Crystal  Space group  Functional  Polycrystalline shear modulus G [GPa]  E<sub>iso</sub> [GPa]  Poisson's ratio (polycrystalline average)  c<sub>11</sub> [GPa]  c<sub>12</sub> [GPa]  c<sub>13</sub> [GPa]  measured
CuSiO3·H2O  R-3  r2SCAN+rVV10  43.6  114  0.312  162  76.6  64.0  -
rocksalt europium telluride  -  HSEsol  24.6  60.6  0.230  95.5  8.4  8.4  C11 93.6 GPa (single crystal, 77.6 K, ultrasonic velocities), C12 6.7 GPa (77.6 K)
Nb<sub>2</sub>CAs MAX phase  -  r2SCAN+D4  132  330  0.249  355  122  163  -
ordered chalcopyrite zinc tin phosphide  -  SCAN  43.8  110  0.254  113  54.4  54.4  -
Be3Mn4Si3O12S  P-43n  revTPSS  41.4  111  0.338  157  92.9  92.9  -
EuB6  Pm-3m  r²SCAN  116  280  0.204  454  9.4  9.4  C11 415 GPa (single crystal, 200 K, ultrasonic), C12 42 GPa (single crystal, 200 K, ultrasonic)
magnesium plumbide (Mg<sub>2</sub>Pb)  Fm-3m  GGA-PBE  22.5  55.7  0.235  59.6  22.7  22.7  shear modulus 28.4 GPa (Voigt average from measured stiffnesses), Young's modulus 68.2 GPa, Poisson's ratio 0.21, C11 71.7 GPa, C12 22.1 GPa
alunite (KAl<sub>3</sub>(SO<sub>4</sub>)<sub>2</sub>(OH)<sub>6</sub>)  -  PBE+D3  51.9  122  0.178  183  46.1  25.8  -